Task: estimate the hybrid DFT (HSE06) result for Co2FeAl (space group Fm-3m) (-3% biaxial strain in the (001) plane, other dimensions held).
Answer: calculated band gap Eg 0.0 eV

Q: What does DFT (PBEsol) give for TiMo3B4 (space group Pmm2)?
A: The ΔHf is -0.7 eV/atom.

Q: What does r2SCAN+SOC give for BeZn3STe3 (space group R3m)?
A: The electron effective mass m* is 0.20 m₀.

Q: What does HISS give for TiSi3O8 (space group P-4) (using the GeSi3O8 cell parameters)?
A: The calculated band gap Eg is 7.5 eV.

Task: estimate the DFT (PBEsol) result for BaMg3O4 (space group Cmmm).
Answer: volume per atom 12 Å^3/atom

Task: estimate the DFT (r2SCAN) result for NbRuRhCu (space group Pmmm) (using the NbRuNiCu cell parameters).
Answer: avg. NN distance rNN 2.576 Å and Rh-site bond length averaged over the 12 nearest neighbours 2.659 Å

Q: What does PET-OMat-S (machine-learned potential) give for Rh3CuGa2 (space group P-3m1)?
A: The polycrystalline shear modulus in the Voigt-Reuss-Hill approximation is 74.73 GPa, the Young's modulus (Voigt–Reuss–Hill average) is 197.5 GPa, the C11 is 297.8 GPa, the C12 is 141.8 GPa, the C13 is 118.8 GPa and the C33 is 305.9 GPa.

Task: estimate the DFT (PBEsol) result for YLa2Al2 (space group Cmmm).
Answer: volume per atom 29 Å^3/atom

Q: What does WC give for TaSi2C3 (space group P3m1) (uniaxial strain ε = +2% along [0001])?
A: The electronic DOS in a window of about ±0.2 eV centered on the Fermi energy is 0.432 states/eV per atom.

Q: What does DFT (PBEsol) give for Sc2TiPtN (space group P4/mmm)?
A: The C33 is 331.4 GPa, the C44 is 67.94 GPa, the Hill-averaged Poisson ratio is 0.287, the polycrystalline longitudinal elastic wave velocity vl is 5.923 km/s, the S-wave velocity of the polycrystalline material is 3.237 km/s and the elastic Debye temperature θD is 435.0 K.

Q: What does DFT (r2SCAN) give for ordered AlP0.5As0.5 (space group Pmc21) (uniaxial strain ε = +0.5% along [100])?
A: The volume per atom is 22 Å^3/atom.

Task: estimate the rSCAN result for ordered Mg0.75Cd0.25Te0.5S0.5 (space group Cmm2).
Answer: volume per atom 28 Å^3/atom

Q: What does DFT (PBEsol) give for NaLiBaSnO4 (space group I-4)?
A: The ΔHf is -2.0 eV/atom.

Measurements on In (tetragonal, In type, I4/mmm) find a resistivity of 8 μΩ cm.
Task: estimate the DFT (PBEsol) result for In (space group Cmcm).
Answer: room-temperature resistivity 12 μΩ-cm

Q: What does DFT (r2SCAN) give for TaPSe (space group Immm) (remark: without LO-TO splitting)?
A: The ω_max(Γ) is 348 cm-1.

Q: What does DFT (r2SCAN) give for CdPbGeO4 (space group Pmc21) (ε_biax = +1.6% in the (100) plane)?
A: The unit-cell edge length a is 3.263 Å, the lattice parameter b is 10.09 Å, the unit cell dimension c is 6.074 Å, the ρ_calc is 7.580 g/cc, the avg. NN distance rNN is 2.100 Å and the shortest Ge–neighbor distance in the first coordination shell is 1.905 Å.

Task: estimate the SG4 result for SnCd4Se5 (space group I-4).
Answer: volume per atom 30 Å^3/atom

Q: What does DFT (LDA) give for YPdZnGa2 (space group I-4m2)?
A: The electronic DOS in a window of about ±0.2 eV centered on the Fermi energy is 0.533 states/eV per atom.

Q: What does r2SCAN+D3(BJ)-ATM give for PInO3 (space group Cmc21) (remark: doubtful)?
A: The reciprocal of the direction-averaged inverse hole effective mass is 2.440 m₀.

Q: What does DFT (r2SCAN) give for ordered RbTa0.5Nb0.5O3 (space group R3m) (remark: doubtful)?
A: The reciprocal of the direction-averaged inverse hole effective mass is 1.792 m₀.

Task: estimate the PET-MAD-S 1.6 (machine-learned potential) result for Hf2IrPtCu2Al2 (space group P-4m2).
Answer: ΔHf -0.7 eV/atom

Task: estimate the WC result for Au2Zn (space group Cmc21) (using the Au2Al cell parameters).
Answer: electronic DOS in a window of about ±0.2 eV centered on the Fermi energy 0.301 states/eV per atom

Measurements on unstrained PbSe0.5Te0.5 (alloy, Fm-3m) find a band gap of 0.3 eV (300 K, optical gap).
Task: estimate the hybrid DFT (HSE06) result for ordered PbSe0.5Te0.5 (space group Pmm2) (uniaxial strain ε = +1.6% along [010]).
Answer: calculated smallest direct gap 0.854 eV, total energy per atom referenced to zero strain 2.628 meV/atom and σ_uniaxial (tensile > 0) 1.568 GPa

Q: What does SevenNet-l3i5 (machine-learned potential) give for AgNi2AlO4 (space group I-42m) (ε_biax = +2.4% in the (110) plane)?
A: The lowest zone-center optical phonon frequency (negative if imaginary) is 51.85 cm-1.

Task: estimate the OFR2 result for Ga2Si2O7 (space group Fd-3m).
Answer: reciprocal of the direction-averaged inverse hole effective mass 1.492 m₀

Task: estimate the DFT (r2SCAN) result for Mg2Zn5Se7 (space group R3m).
Answer: ρ_calc 4.643 g/cc, avg. NN distance rNN 2.473 Å, unit-cell edge length a 4.053 Å, unit cell dimension c 70.02 Å and Se-site bond length averaged over the 4 nearest neighbours 2.489 Å

Q: What does DFT (r2SCAN) give for Sc3ZnAl3Si2 (space group P-62m)?
A: The basal-plane ρe-ph at room temperature is 35.25 μΩ-cm, the c-axis resistivity due to electron-phonon scattering at room temperature is 56.06 μΩ-cm, the electron-phonon mass enhancement parameter λ is 0.443 and the electron MFP at room temperature is 4.811 nm.

Q: What does BLYP give for BaAuCu (space group P-6m2)?
A: The electronic DOS in a window of about ±0.2 eV centered on the Fermi energy is 0.372 states/eV per atom, the avg. Fermi velocity vF is 6.073 10⁵ m/s, the polycrystalline shear modulus in the Voigt-Reuss-Hill approximation is 20.12 GPa, the Young's modulus (Voigt–Reuss–Hill average) is 53.23 GPa, the C11 is 83.00 GPa and the C12 is 47.27 GPa.

Task: estimate the DFT (r2SCAN) result for Al4GaNAs4 (space group I-4).
Answer: ΔHf -0.7 eV/atom

Task: estimate the PET-OMAD-S (machine-learned potential) result for ordered K0.5Rb0.5CaAs0.5Sb0.5 (space group P4mm).
Answer: lowest zone-center optical phonon frequency (negative if imaginary) 44.77 cm-1

Q: What does DFT (PBEsol) give for ordered Cs0.2Rb0.4K0.4H (space group C2/m)?
A: The ρ_calc is 2.537 g/cc, the avg. NN distance rNN is 2.858 Å, the unit-cell edge length a is 13.71 Å, the lattice parameter b is 4.150 Å, the unit cell dimension c is 10.24 Å and the interaxial angle β in the conventional cell is 119.6 °.

Q: What does DFT (r2SCAN) give for LaCu4In2 (space group I4/mmm) (using the LaPd4In2 cell parameters)?
A: The electronic DOS in a window of about ±0.2 eV centered on the Fermi energy is 0.369 states/eV per atom.